Crystal	Space group	System	Method	Remark	Highest-frequency Γ mode without LO–TO splitting [cm⁻¹]	experimental value
monoclinic Sr2IrCd	Cm, monoclinic	+0.75% biaxial strain in the (001) plane	HSE06	without LO-TO splitting	166	-
rhombohedral CaNi4O8	R-3m, rhombohedral	+1.5% biaxial strain in the (0001) plane	PBEsol	without LO-TO splitting	597	-
Sn2Ge5Si	P3m1	+3% uniaxial strain along [0001], other dimensions held	PET-OMat-S (machine-learned potential)	without LO-TO splitting	337	-
Sn4S7Se	R3m	at 1.5 GPa	PBEsol	without LO-TO splitting	318	-
laitakarite (Bi4Se3)	-	+1% biaxial strain in the (0001) plane	GFN1-xTB (tight binding)	without LO-TO splitting	188	-
cubic HfFe5	F-43m, cubic	-	HSE06	without LO-TO splitting	387	-
cubic SrZn2Y	Fm-3m, cubic	-	HSE06	without LO-TO splitting	145	-
tetragonal silver indium telluride (AgInTe2)	P-4m2, tetragonal	-	r²SCAN	without LO-TO splitting	173	AgInTe2 (I-42d): highest zone-centre phonon = 168 cm⁻¹ (far-infrared reflectivity)
Y2Ni2Te	P-6m2	-	PBEsol	without LO-TO splitting	257	-
CaScZn4	Pmmm	-1% biaxial strain in the (001) plane	PET-MAD-S 1.6 (machine-learned potential)	without LO-TO splitting	234	-
monoclinic zinc molybdate (ZnMoO4)	P21/c, monoclinic	-1% biaxial strain in the (001) plane	PBEsol	without LO-TO splitting	999	unstrained ZnMoO4 (P2/c): highest zone-centre phonon = 878 cm⁻¹ (powder, FT-Raman)
tetragonal Ti4NiAg	P4/mmm, tetragonal	on the lattice of Ti4NiCu	r²SCAN	without LO-TO splitting	347	-